PET-OMAD-S (machine-learned potential) run on Bi4Sb2S9, freestanding sheet finished: energy of formation = -0.3 eV per atom
r2SCAN meta-GGA run on ordered As2Se1.5S1.5, freestanding sheet (remark: doubtful: it includes the strain energy of another functional's geometry) finished: energy of formation = -0.1 eV per atom
DFT (PBE) run on hexagonal silicon(IV) oxide in P6422 finished: energy of formation = -2.8 eV per atom [experiment: SiO2 (cristobalite): formation enthalpy -909.5 kJ/mol (298 K, marked uncertain)]
DFT-LDA run on monoclinic TiVSi4 in P2/c (remark: doubtful: it includes the strain energy of another functional's geometry) finished: energy of formation = -0.6 eV per atom
r2SCAN meta-GGA run on B2 SiRu finished: energy of formation = -0.6 eV per atom [experiment: SiRu (phase not stated): formation enthalpy -67 kJ/mol (298 K)]
PET-OMat-S+D3(BJ) (machine-learned potential) run on tetragonal ordered GaP0.8As0.2 in I-4 finished: energy of formation = -0.4 eV per atom
rSCAN run on ZnCdGeSiO6 in R3 (remark: doubtful: it includes the strain energy of another functional's geometry) finished: energy of formation = -2.0 eV per atom
DFT (PBE) run on B3 aluminum monophosphide finished: energy of formation = -0.6 eV per atom [experiment: formation enthalpy -166.5 kJ/mol (single crystal, 298 K)]
DFT-LDA run on tetragonal ordered Hf0.5Zr0.25Ti0.25O2 in P-42m (remark: doubtful: it includes the strain energy of another functional's geometry) finished: energy of formation = -3.7 eV per atom
r2SCAN meta-GGA run on orthorhombic ditantalum pentoxide in Pbam (remark: doubtful: it includes the strain energy of another functional's geometry) finished: energy of formation = -3.0 eV per atom [experiment: Ta2O5 (phase not stated): formation enthalpy -489 kcal/mol, or -3.029 eV/atom (298 K)]
revPBE run on monoclinic ordered HfSnS1.5Te1.5Se in Pm (remark: doubtful: it includes the strain energy of another functional's geometry) finished: energy of formation = -0.7 eV per atom
DFT (PBEsol) run on rhombohedral Lu2Pt2BiSb in R3m finished: energy of formation = -1.1 eV per atom
DFT (PBEsol) run on MnP-type platinum monogermanide finished: energy of formation = -0.5 eV per atom [experiment: formation enthalpy -91 kJ/mol (by direct synthesis calorimetry)]
DFT (PBE) run on tetragonal NiCuAl in I4mm (remark: doubtful: it includes the strain energy of another functional's geometry) finished: energy of formation = -0.3 eV per atom
PBE+D3(BJ) run on monoclinic TiSnS4 in P2/m finished: energy of formation = -0.9 eV per atom
r2SCAN meta-GGA run on R-manganese(IV) oxide (remark: not the ground state; doubtful: it includes the strain energy of another functional's geometry) finished: energy of formation = -2.0 eV per atom [experiment: formation enthalpy -1.797 eV/atom (orthorhombic, 298 K)]
DFT (PBE) run on tetragonal Ga2Sc2PN3 in I4/mmm finished: energy of formation = -0.7 eV per atom
r2SCAN meta-GGA run on orthorhombic ReMoP2I2 in Pmc21 (remark: doubtful: it includes the strain energy of another functional's geometry) finished: energy of formation = 0.0 eV per atom
DFT (PBE) run on rhombohedral CaCdSn2O6 in R3 finished: energy of formation = -1.9 eV per atom
PET-OMat-S (machine-learned potential) run on BaGa2As2 in P21/c finished: energy of formation = -0.6 eV per atom
DFT (PBEsol) run on trigonal ReWMoO9 in P3m1 finished: energy of formation = -1.9 eV per atom
AM05 run on tetragonal ordered Cd0.2Hg0.8Se in I-4m2 (remark: doubtful: it includes the strain energy of another functional's geometry) finished: energy of formation = -0.4 eV per atom
PET-OMat-S (machine-learned potential) run on AgCuNiSn in Pmn21 finished: energy of formation = 0.0 eV per atom
SevenNet-l3i5 (machine-learned potential) run on monoclinic TaNbO5 in Cm finished: energy of formation = -2.7 eV per atom